- Ba2CaSr6 (No. 12): r²SCAN volume 57.0 Å³ per atom
- Ni4Ta3 (No. 139): r²SCAN volume 13.7 Å³ per atom
- Ge6S2Se3Sn4Te5 (No. 6): GGA-PBEsol volume 25.5 Å³ per atom
- ilmenite-type zinc metastannate: SevenNet-l3i5 (machine-learned potential) volume 11.9 Å³ per atom
- LuCuSi (P63/mmc): PET-MAD-S 1.6 (machine-learned potential) volume 17.4 Å³ per atom [experimental value: volume = 17.33 Å³/atom (diffraction)]
- Ir2AlInO8 (P-1): mBEEF volume 10.8 Å³ per atom
- Nb4TaAlMo2 (P4/mmm): r²SCAN volume 17.1 Å³ per atom
- S5Sc8Se2Te3 (No. 1): MACE-MPA-0 (machine-learned potential) volume 22.4 Å³ per atom
- ordered Hf0.2Ti0.8C (No. 139): GGA-PBEsol volume 10.4 Å³ per atom
- AlAuTa (No. 129): r²SCAN volume 17.1 Å³ per atom
- Te8TiWZr2 (No. 12): rev-vdW-DF2 volume 27.4 Å³ per atom
- Ni2SeTe2 (P-1): GGA-PBEsol volume 19.6 Å³ per atom
- Li2Mn2Se6Ti (No. 162): r²SCAN volume 20.2 Å³ per atom
- IrRh5Ti2 (No. 139): r²SCAN volume 14.1 Å³ per atom
- N2TeU2 (No. 139): DFT-LDA volume 17.7 Å³ per atom [experimental value: volume = 19.80 Å³/atom (diffraction)]
- CaPZn (No. 12): PET-OMAD-S (machine-learned potential) volume 20.5 Å³ per atom
- Cd4Zn6Te3SSe6 (Pm): r²SCAN volume 26.4 Å³ per atom
- Li8OS3 (No. 221): optB88-vdW volume 13.9 Å³ per atom
- Sc2Co4MgZn (Amm2): HSE volume 13.5 Å³ per atom
- Zr3Pd2NiAl3 (P-62m): r²SCAN volume 17.1 Å³ per atom
- B2Co2La (No. 139): r²SCAN volume 13.2 Å³ per atom
- ordered W0.5Mo0.5Si (No. 99): r2SCAN+SOC volume 14.0 Å³ per atom
- tin monoselenide (No. 87): HSE volume 34.7 Å³ per atom [experimental value: SnSe (Fm-3m): volume = 27.27 Å³/atom (diffraction)]
- MoN4TaW2 (No. 187): PET-OMat-S (machine-learned potential) volume 10.4 Å³ per atom